| Crystal | Symmetry | System | Method | Remark | Result | observed |
|---|---|---|---|---|---|---|
| NbSnO₄ | #13 | - | MACE-MPA-0 (machine-learned potential) | - | arithmetic mean of the Voigt and Reuss shear moduli 39.36 GPa; Hill-averaged Young's modulus 106.8 GPa; Hill-averaged Poisson ratio 0.357; longitudinal sound speed in the polycrystalline material 5.539 km/s; speed of sound (shear waves, polycrystal) 2.614 km/s; θD from the mean sound velocity 370.2 K | - |
| RuCoSi₄ | #123 | under 4 GPa pressure | DFT-PBE | - | lattice parameter a 3.724 Å; lattice parameter c 5.890 Å; mass density 5.536 g/cc; average nearest-neighbour interatomic distance 2.319 Å; shortest Si–neighbor distance in the first coordination shell 2.291 Å; longest Si bond length in the first coordination shell 2.669 Å | - |
| Ni₇Al₂Ga₂ | #187 | (0001) biaxial strain, ε = -3% | PET-OMat-S (machine-learned potential) | - | strain energy 26.96 meV atom⁻¹; direction-averaged in-plane stress σip (positive for tension) -12.05 GPa | - |
| Ga₂AlN₃ | #146 | - | AM05 | - | atomic volume 11.2 Å3/atom | - |
| MgZn | Pm-3m | - | DFT-PBE | - | mass density 4.141 g/cc; average nearest-neighbour interatomic distance 2.859 Å; lattice parameter a 3.301 Å; minimum pair distance r_min around Zn sites 2.859 Å | - |
| La2Mn3Ir3Ge4 | P2/m | +0.75% biaxial strain in the (001) plane | DFT-PBE | - | magnetic moment 0.61 Bohr magnetons per atom | - |
| Cd3PSb | P3m1 | at 2 GPa | DFT-PBEsol | - | lattice parameter a 4.277 Å; lattice parameter c 7.222 Å; mass density 7.112 g/cc; average nearest-neighbour interatomic distance 2.734 Å; mean first-shell distance at the Cd site 2.824 Å | - |
| w-BN | P63mc | +1% uniaxial strain along [11-20] | PET-OMAD-S (machine-learned potential) | - | atomic volume 5.9 Å3/atom | unstrained BN (F-43m): volume 5.91 Å³/atom (diffraction) |
| Ni₃Al | #225 | under 3 GPa pressure | DFT-PBEsol | - | lattice parameter a 5.569 Å; mass density 7.808 g/cc; average nearest-neighbour interatomic distance 2.412 Å; shortest Al–neighbor distance in the first coordination shell 2.412 Å; longest Al bond length in the first coordination shell 2.412 Å; volume strain εV -1.446 % | Ni3Al (Pm-3m) at ambient pressure: density 7.5 g/cm³ |
| β-InSe | #194 | under 1 GPa pressure | PBE+D4 | - | atomic volume 28.7 Å3/atom | - |
| RbAuC₂N₂ | #148 | - | DFT-PBE | - | atomic volume 27.3 Å3/atom | RbAuC2N2 (C2/c): volume 22.07 Å³/atom (diffraction) |
| Cr₂W₂O₉ | #70 | - | DFT (r2SCAN) | - | magnetic moment 0.00 Bohr magnetons per atom | - |
| Nb₇V | #10 | uniaxial strain ε = +1.6% along [010] | DFT-PBEsol | - | atomic volume 17.0 Å3/atom | - |
| In₂Te₅ | #87 | - | PW91 | - | wavenumber of the lowest-lying optical phonon at the Brillouin zone centre (negative if imaginary) 45.89 cm-1 | - |
| Ba₂ZrPbO₆ | #123 | - | WC | - | arithmetic mean of the Voigt and Reuss shear moduli 83.07 GPa; Hill-averaged Young's modulus 207.5 GPa; stiffness matrix element C11 243.1 GPa; stiffness matrix element C12 100.2 GPa; stiffness matrix element C13 68.94 GPa | - |
| Ga₇N₂P₅ | #160 | (0001) biaxial strain, ε = +0.5% | GFN1-xTB (tight binding) | - | strain energy 0.487 meV atom⁻¹; direction-averaged in-plane stress σip (positive for tension) 0.779 GPa | - |
| K₄SbTaO₆ | #143 | uniaxial strain ε = -3% along [0001] | DFT (r2SCAN) | - | calculated band gap Eg 3.60 eV | - |
| LaB2 | P6/mmm | +3% biaxial strain in the (11-20) plane, other dimensions held | DFT-PBEsol | - | average nearest-neighbour interatomic distance 2.221 Å; shortest B–neighbor distance in the first coordination shell 1.875 Å; longest B bond length in the first coordination shell 2.041 Å | - |
| Sr2CuO2I2 | - | sheet, +1% biaxial strain in its plane | DFT-PBE | doubtful | near-Fermi-level density of states (DOS, window half-width ≈ 0.2 eV) 0.152 states/eV per atom; avg. in-plane σ2D (tension > 0) 1.323 N/m | - |
| Cs₂PbSe₃ | #12 | - | GLLB-SC | doubtful | orientationally averaged effective hole mass (harmonic average) 0.641 m_0 | - |
| RuIr₃O₈ | #148 | (0001) biaxial strain, ε = -1.6% | AM05 | - | strain energy 10.21 meV atom⁻¹; direction-averaged in-plane stress σip (positive for tension) -10.64 GPa | - |
| Mo2VWS8 | P-6m2 | - | r²SCAN+rVV10 | - | magnetic moment 0.08 Bohr magnetons per atom | - |
| InS | C2/m | - | PBE+D3(BJ) | - | atomic volume 23.0 Å3/atom | InS (Pnnm): volume 23.29 Å³/atom (diffraction) |
| CsNbWO₆ | #74 | (100) biaxial strain, ε = +4.5% | DFT-PBEsol | - | lattice parameter a 7.189 Å; b lattice parameter 7.708 Å; lattice parameter c 10.88 Å; mass density 5.568 g/cc; average nearest-neighbour interatomic distance 2.108 Å; shortest Cs–neighbor distance in the first coordination shell 3.375 Å | - |